Computed values

With revTPSS, we obtain for Ca3P2O8 [R-3m] an atomic volume of 11.5 Å³ per atom. When it is measured, the volume is 11.42 Å³/atom (diffraction).

Calculations on InGaSe2 [R3m] with DFT-LDA yield an atomic volume of 25.9 Å³ per atom.

Calculations on zinc-blende GaAs with DFT-LDA yield an atomic volume of 22.2 Å³ per atom. Experiment gives GaAs (F-43m) a volume of 22.59 Å³/atom (diffraction).

With GGA-PBEsol, we obtain for MnS [I4/mmm] an atomic volume of 15.1 Å³ per atom. As measured, MnS (F-43m) has a volume of 21.95 Å³/atom (diffraction).

With GGA-PBE, we obtain for Si [Cmcm] an atomic volume of 20.5 Å³ per atom. When Si (Fd-3m) is measured, the volume is 20.02 Å³/atom (298 K, diffraction).

With WC, we obtain for fcc Al an atomic volume of 16.3 Å³ per atom. Experiment gives it a volume of 16.41 Å³/atom (diffraction).

With r²SCAN, we obtain for AgAu [P63/mmc] an atomic volume of 17.4 Å³ per atom.

With PET-OMat-S (machine-learned potential), we obtain for InAl4P3As2 [R3m] an atomic volume of 23.0 Å³ per atom.

With PBE+D3(BJ), we obtain for Bi2SeSCl2 [Pmc21] an atomic volume of 26.5 Å³ per atom.

Calculations on Au3Zn [Pm-3m] with SevenNet-l3i5 (machine-learned potential) yield an atomic volume of 17.2 Å³ per atom. As measured, Au3Zn (Cmce) has a volume of 16.26 Å³/atom (diffraction).

Calculations on MnNiTe2 [R-3m] with SevenNet-l3i5 (machine-learned potential) yield an atomic volume of 19.8 Å³ per atom.

With MACE-MPA-0 (machine-learned potential), we obtain for CdZnSnO4 [Pmma] an atomic volume of 13.4 Å³ per atom.